First-principles data

Formula & Symmetry & Case & Functional & Remark & Result & measured \\
\hline
ordered InP0.5As0.5 & I-42d, No. 122 & - & PET-MAD-S 1.6 (machine-learned potential) & - & volume 27.0 Å³/atom & - \\
Cu3PS4 & Pc, No. 7 & - & r²SCAN & - & volume 17.8 Å³/atom & Cu3PS4 (Pmn21): volume = 17.52 Å³/atom (diffraction) \\
NaNbSeS & P-6m2 & - & MACE-MPA-0 (machine-learned potential) & - & volume 19.6 Å³/atom & - \\
TaNbO5 & P2/m, No. 10 & under biaxial strain of -1.2% in the (001) plane & PET-MAD-S 1.6 (machine-learned potential) & - & energy relative to the unstrained cell 0.916 meV/atom; mean in-plane stress, positive in tension -0.621 GPa & - \\
K2Ag2SeTe & P4mm, No. 99 & under biaxial strain of +1% in the (001) plane & PET-OMat-S (machine-learned potential) & without LO-TO splitting & highest zone-center phonon 126 cm-1 & - \\
rutile HfO2 & P4_2/mnm, No. 136 & - & GGA-PBE & - & hole mass (harmonic mean over directions) 2.023 m_e & - \\
La2NiSiO6 & P-1, No. 2 & - & GGA-PBE & - & magnetic moment 0.20 μB/atom & - \\
Al4Cr3C6 & R-3m, No. 166 & - & GGA-PBE & - & density of states within about 0.4 eV of the Fermi level 0.397 states/eV per atom; spin polarisation near the Fermi level 39.75 %; largest spin moment on one atom 1.925 μB & - \\
galena (PbS) & - & - & vdW-DF-cx & - & shear modulus (Hill average) 31.87 GPa; Young's modulus (Hill average) 80.76 GPa; elastic constant C11 148.9 GPa; elastic constant C12 12.23 GPa; elastic constant C44 18.05 GPa & shear modulus = 31.9 GPa (galena, 298 K, isotropic average), Young's modulus = 84 GPa (cubic, polycrystal, 293 K, isotropic average from single-crystal data), C11 = 127 GPa (galena, single crystal, 298 K), C12 = 29.8 GPa (300 K), C44 = 24.8 GPa (cubic) \\
RuCuAl2 & P4mm, No. 99 & - & GGA-PBEsol & - & volume 13.1 Å³/atom & - \\
Cs2PtI6 & Fm-3m, No. 225 & under biaxial strain of +1.2% in the (001) plane & SevenNet-l3i5+D3(BJ) (machine-learned potential) & - & volume 41.0 Å³/atom & unstrained Cs2PtI6 (Fm-3m): volume = 40.73 Å³/atom (diffraction) \\
ordered W0.25Mo0.75Si2 & C2/m, No. 12 & under biaxial strain of +0.8% in the (001) plane & r²SCAN & - & longest distance from Si to its first shell of neighbours 2.652 Å; strain normal to the (001) plane -0.336 % & - \\
AgHgAsTe3 & Cc & - & GGA-PBE & - & electron effective mass 0.33 m_e & - \\
AlB3As4 & C2/m, No. 12 & - & PBE+D3(BJ) & - & volume 15.7 Å³/atom & - \\
Zr6CN5 & C2/m & +1.5% biaxial strain in the (010) plane & LDA (VWN) & - & calculated band gap 0.00 eV & - \\
B1 TaC & - & - & LDA & - & density of states within about 0.2 eV of the Fermi level 0.305 states/eV per atom; mean Fermi velocity 9.841 10⁵ m/s & - \\
InGaPSb & P3m1 & at 6 GPa & GGA-PBE & - & volume 25.8 Å³/atom & - \\
WMoC & I-4m2, No. 119 & - & SevenNet-l3i5 (machine-learned potential) & - & lowest optical phonon at the zone centre (negative if imaginary) 92.48 cm⁻¹ & - \\
CdGa2O4 & R3m, No. 160 & [1-100]–[0001] shear strain: +4.5% & GGA-PBE & - & electron effective mass 0.21 m_e & - \\
KCu4Se3 & P4/mmm, No. 123 & ε_[100] = -1.2%, uniaxial & r²SCAN & - & calculated band gap 0.00 eV & unstrained KCu4Se3 (P4/mmm): band gap = 0 eV (metallic, no gap) \\
HfVN2 & P-6m2, No. 187 & - & GGA-PBEsol & - & density of states within about 0.2 eV of the Fermi level 0.442 states/eV per atom; mean Fermi velocity 3.295 10⁵ m/s & - \\
Ga3N2P & P3m1, No. 156 & - & GGA-PBEsol & - & volume 14.0 Å³/atom & - \\
ordered Hf0.25Zr0.75S2 & Pmmm, No. 47 & - & r²SCAN & - & density 4.827 g/cm³; mean distance to the nearest neighbour 2.696 Å; lattice constant a 4.379 Å; lattice constant b 6.247 Å; lattice constant c 8.910 Å; mean distance from the S site to its 4 nearest neighbours 2.705 Å & - \\
dolomite CaMgC2O6 & R-3 & -3.6% biaxial strain in the (0001) plane & GGA-PBEsol & - & volume 10.3 Å³/atom & unstrained CaMgC2O6 (R-3): volume = 10.65 Å³/atom (diffraction) \\